Computed values

Formula & Space group & System & Theory & Remark & Result & lab value \\
\hline
tetragonal cadmium tin selenide Cd$_3$SnSe$_4$ & No. 121 & uniaxial strain ∥ [100]: +1% & HSEsol & - & volume per atom 30.1 Å³ per atom & - \\
SiAsH & R3m & on the lattice of SiPH & r2SCANh & - & calculated smallest direct gap 3.779 eV & - \\
monoclinic trihafnium tetranitride (Hf$_3$N$_4$) & No. 12 & -1.5% equibiaxial strain in (001) & r²SCAN & - & maximum distance from N to its first-shell neighbors 2.341 Å; strain perpendicular to the (001) plane 0.901 % & - \\
InMg & P4/mmm & - & TPSS & - & volume per atom 22.9 Å³ per atom & volume = 23.03 Å³/atom (diffraction) \\
orthorhombic bismuth copper oxide BiCuO$_4$ & No. 65 & +0.5% equibiaxial strain in (001) & HISS & doubtful: it relaxed to a cell whose proportions differ from the given one's by over 8% & volume per atom 11.2 Å³ per atom & - \\
orthorhombic intermetallic ZrRuPtZn & No. 47 & - & HSE & - & volume per atom 15.5 Å³ per atom & - \\
monoclinic CGe$_5$ & No. 4 & uniaxial strain ∥ [010]: +3% & r²SCAN & - & volume per atom 17.3 Å³ per atom & - \\
tetragonal intermetallic Ti$_5$Fe & No. 123 & - & MACE-MPA-0 (machine-learned potential) & - & lowest zone-center optical phonon frequency (negative if imaginary) 101.8 1/cm & - \\
tetragonal sodium silver chloride NaAg$_4$Cl$_5$ & No. 139 & - & GGA-PBEsol & - & calculated E$_{gap}$ 0.96 eV & - \\
HgGa4P4Se & R3m & +0.75% biaxial strain in the (0001) plane & r²SCAN & without LO-TO splitting & maximum zone-center phonon frequency (no LO-TO splitting) 375 1/cm & - \\
KAu & Fm-3m & - & optPBE-vdW & without LO-TO splitting & maximum zone-center phonon frequency (no LO-TO splitting) 97 1/cm & - \\
RbNaMg2As2 & P4mm & - & OFR2 & - & calculated E$_{gap}$ 1.08 eV & - \\
tetragonal indium gallium aluminum phosphide In$_4$GaAl$_3$P$_8$ & No. 115 & - & PET-OMat-S (machine-learned potential) & without LO-TO splitting & maximum zone-center phonon frequency (no LO-TO splitting) 430 1/cm & - \\
InAuNiSn & P3m1 & - & MACE-MPA-0 (machine-learned potential) & - & Voigt–Reuss–Hill shear modulus 30.34 GPa; isotropic Young's modulus in the Voigt–Reuss–Hill (VRH) scheme 81.15 GPa; stiffness matrix element C11 113.1 GPa; stiffness matrix element C12 67.05 GPa; stiffness matrix element C13 57.84 GPa; stiffness matrix element C33 162.7 GPa & - \\
tetragonal intermetallic TiCuGa$_2$ & No. 123 & - & r²SCAN & - & phonon-limited in-plane resistivity ρ$_{ab}$ at room temperature 14.66 μΩ-cm; ρ$_{ph}$(300 K) along c 10.06 μΩ-cm; electron-phonon coupling parameter 0.219; electronic mean free path ℓ at room temperature 11.85 nm & - \\
BeO & P42/mnm & - & GGA-PBEsol & - & ΔE$_f$ -2.81 eV/atom & BeO (P63mc): formation enthalpy = -599 kJ/mol (298 K) \\
La2PTe & P4/mmm & - & PET-OMat-S (machine-learned potential) & - & lowest zone-center optical phonon frequency (negative if imaginary) 62.04 1/cm & - \\
CO2 & C2 & - & DD-r2SCANH & - & calculated E$_{gap}$ 12.52 eV & - \\
HfV2WO10 & P4 & - & r²SCAN & - & ΔE$_f$ -2.68 eV/atom & - \\
HfRuIrAl & F-43m & -1% uniaxial strain along [111] & LDA & - & strain energy per atom 1.479 meV/atom; uniaxial stress (tension positive) -3.518 GPa & - \\
hexagonal potassium cadmium zinc phosphide K$_2$CdZnP$_2$ & No. 187 & - & r²SCAN & - & hole conductivity effective mass (directional harmonic mean) 0.187 m_e & - \\
tetragonal intermetallic SrHg$_3$Ga & No. 107 & uniaxial strain ∥ [100]: -1.5% & HSE & - & density of states within about 0.2 eV of the Fermi energy 0.366 states/eV per atom; strain energy per atom 1.029 meV/atom; uniaxial stress (tension positive) -0.873 GPa & - \\
tetragonal CLaSi$_2$V$_2$ & No. 123 & - & GGA-PBEsol & - & density of states within about 0.2 eV of the Fermi energy 0.605 states/eV per atom; Voigt–Reuss–Hill shear modulus 115.3 GPa; isotropic Young's modulus in the Voigt–Reuss–Hill (VRH) scheme 279.0 GPa; stiffness matrix element C11 344.8 GPa; stiffness matrix element C12 84.86 GPa; stiffness matrix element C13 81.51 GPa & - \\
tetragonal Hg$_2$Mg$_2$Se$_3$Te & No. 115 & - & WC & - & calculated E$_{gap}$ 0.38 eV & - \\
rhombohedral yttrium gallium oxide YGaO$_3$ & No. 155 & - & PET-MAD-S 1.6 (machine-learned potential) & - & volume per atom 12.1 Å³ per atom & - \\
rhombohedral Ag$_3$SbTe$_3$ & No. 161 & - & AM05 & - & calculated smallest direct gap 0.920 eV & - \\
cubic AsBaO$_6$ScSr & No. 216 & - & GGA-PBEsol & - & Hill-averaged Poisson ratio 0.234; polycrystalline P-wave velocity 7.132 km/s; v$_t$ (polycrystal) 4.202 km/s; θ$_D$ from the mean sound velocity 601.4 K & - \\
orthorhombic As$_3$Ga$_3$InP & No. 25 & - & GGA-PBEsol & - & volume per atom 23.3 Å³ per atom & - \\
α-stannous sulfide & No. 62 & under 1.5 GPa pressure & PBE0-1/3 & - & calculated smallest direct gap 2.487 eV & SnS (orthorhombic layered, Pnma) at ambient pressure: smallest direct gap = 1.33 eV (single crystal, 300 K, spectroscopic ellipsometry) \\
MgPd4Zn2Ga & P4/mmm & - & WC & - & density of states within about 0.2 eV of the Fermi energy 0.297 states/eV per atom & - \\
Mg6AlSn & Amm2 & - & LDA & - & density of states within about 0.2 eV of the Fermi energy 0.339 states/eV per atom & - \\
cubic intermetallic PtAu$_3$Al$_8$ & No. 221 & - & r²SCAN & - & ΔE$_f$ -0.61 eV/atom & - \\